Task: estimate the r2SCAN+U result for Zn7Ni8SnO16 (R-3m).
Answer: bulk modulus 190 GPa

Task: estimate the r2SCAN+U result for a (101̄4)-oriented surface of Ca1 O2 V1 (R3̄m, rhombohedral).
Answer: adsorption energy of CO on a metal or metalloid ion -1.17 eV

Task: estimate the r²SCAN result for N1 Si1 Zr3 (Cmcm, orthorhombic).
Answer: formation energy -1.30 eV per atom

Task: estimate the r2SCAN+rVV10 result for Ba1 Nb1 O6 Pr1 Sr1 (P2₁, monoclinic).
Answer: volume 15.4 Å³ per atom

Task: estimate the r²SCAN result for the (111) surface of L12 LaSn3 (Pm-3m).
Answer: work function 3.61 eV

Q: What does r2SCAN+rVV10 give for S2 Sb2 Te1 (R3m, rhombohedral)?
A: The density is 5.36 g/cm³, the energy above competing phases is 45 meV/atom and the cohesive energy is 3.04 eV/atom.

Q: What does r²SCAN give for Y3InO6 (R-3)?
A: The density is 5.47 g/cm³, the energy above competing phases is 9 meV/atom and the cohesive energy is 6.52 eV/atom.

Q: What does r2SCAN+rVV10 give for β-silver metavanadate (Cm, monoclinic)?
A: The volume is 12.2 Å³ per atom.
When AgVO3 (C2/c) is measured, the volume is 14.08 Å³/atom (diffraction).

Task: estimate the RPBE result for the (130) surface of Ca2CdAs2 (Cmc21).
Answer: adsorption energy of O by RPBE 0.06 eV, adsorption energy of CO by RPBE -0.31 eV and adsorption energy of O less that of CO by RPBE 0.38 eV

Q: What does r²SCAN give for a (213̄1)-oriented surface of Chevrel-phase lanthanum molybdenum sulfide (remark: perhaps lowered by a distortion)?
A: The surface energy is 0.75 J/m².

Q: What does r2SCAN+rVV10 give for S1 Si1 Te1 (C2/m, monoclinic)?
A: The density is 3.48 g/cm³, the energy above competing phases is 41 meV/atom and the cohesive energy is 3.83 eV/atom.

Q: What does r²SCAN give for a (100)-oriented surface of Ce1 Co1 Ga1 (C2/m, monoclinic) (spin polarization neglected)?
A: The surface energy is 1.02 J/m².

Task: estimate the HSE result for CrVO4-type indium phosphate (spin polarization neglected).
Answer: calculated band gap 4.48 eV
As measured, InPO4 (orthorhombic, Cmcm) has a band gap of 4.5 eV.

Task: estimate the r²SCAN result for Mg2Sc3TiS8 (R-3m) (remark: the magnetic order is undecided).
Answer: largest atomic moment 0.78 μB, magnetisation 0.04 T and lead of parallel spins over the best other order 0.0 meV per magnetic atom

Task: estimate the r²SCAN result for a neutral Pt vacancy in CoPt4 (I4/mmm).
Answer: change of the net moment by a vacancy -0.41 μB

Task: estimate the r2SCAN+rVV10 result for a (201̄)-oriented surface of O19 Sr7 W4 (C2/m, monoclinic).
Answer: surface energy 0.90 J/m²

Task: estimate the r²SCAN result for a (101)-oriented surface of As1 Zr3 (P4₂/n, tetragonal).
Answer: surface energy 1.77 J/m²

Q: What does HSE give for Sr4Bi6O19 (I23)?
A: The calculated band gap is 1.53 eV.

Task: estimate the r²SCAN result for K2Sb4O11 (C2/m).
Answer: formation energy -1.67 eV per atom

Q: What does r2SCAN+rVV10 give for H1 Rb3 S2 (P2₁/c, monoclinic)?
A: The depth of the self-trapped hole's level is 0.86 eV and the hole self-trapping energy is 0.37 eV.

Q: What does learned potential, on a structure that it relaxed and DFT didn't give for a (0001)-oriented surface of C1 Ga2 Mo2 (P6₃/mmc, hexagonal) (slab: large)?
A: The adsorption energy of C by a learned potential, on a structure that it relaxed and DFT didn't is 2.21 eV, the adsorption energy of O by a learned potential, on a structure that it relaxed and DFT didn't is -0.31 eV and the adsorption energy of C less that of O by a learned potential, on a structure that it relaxed and DFT didn't is 2.51 eV.

Task: estimate the r²SCAN result for a (0001)-oriented surface of Au2 Bi1 Pd3 (P3̄m1, trigonal).
Answer: surface energy 1.05 J/m²

Q: What does r2SCAN+rVV10 give for the (100) surface of Sc2Te (Pnma)?
A: The surface energy is 0.99 J/m².

Q: What does r2SCAN+rVV10 give for the (001) surface of Cs3Hg4 (C2/m) (remark: perhaps lowered by a distortion)?
A: The surface energy is 0.19 J/m².

Q: What does r²SCAN give for As2 O7 Ra2 (P1̄, triclinic)?
A: The density is 6.07 g/cm³, the energy above competing phases is -8 meV/atom and the cohesive energy is 4.82 eV/atom.

Q: What does r²SCAN give for C1 In1 Tb3 (Pm3̄m, cubic)?
A: The bulk modulus is 82 GPa.

Task: estimate the r²SCAN result for Ba1 F6 Mg2 (Pnma, orthorhombic).
Answer: shear modulus 33 GPa and Young's modulus 85 GPa

Q: What does r2SCAN+U give for Cu1 Nb1 O3 (R3c, rhombohedral)?
A: The density is 6.08 g/cm³ and the energy above competing phases is 53 meV/atom.

Q: What does r²SCAN give for VCr2AlB4 (Pmmm)?
A: The largest atomic moment is 1.20 μB, the magnetisation is 0.00 T, the size of the spin polarisation at Fermi level is 0.00 % and the lead of parallel spins over the best other order is -28 meV per magnetic atom.

Q: What does r2SCAN+rVV10 give for potassium disulfide (K₂S₂) (P6̄2m, hexagonal) (remark: with most of the surface rearranged)?
A: The elongation of the equilibrium shape is 1.06, the flatness of the equilibrium shape is 1, the share of the equilibrium shape on its main form of face is 48 %, the mean surface energy of the equilibrium shape is 0.35 J/m², the formation energy of a 5 nm particle is -1.035 eV per atom and the sphericity of the equilibrium shape is 0.94.

Task: estimate the r²SCAN result for Hf3 Ni7 Si4 (C2/m, monoclinic).
Answer: magnetic moment 0.00 μB per atom

Task: estimate the r2SCANh result for mercury(II) tellurite (HgTeO₃) (P1̄, triclinic).
Answer: volume 15.8 Å³ per atom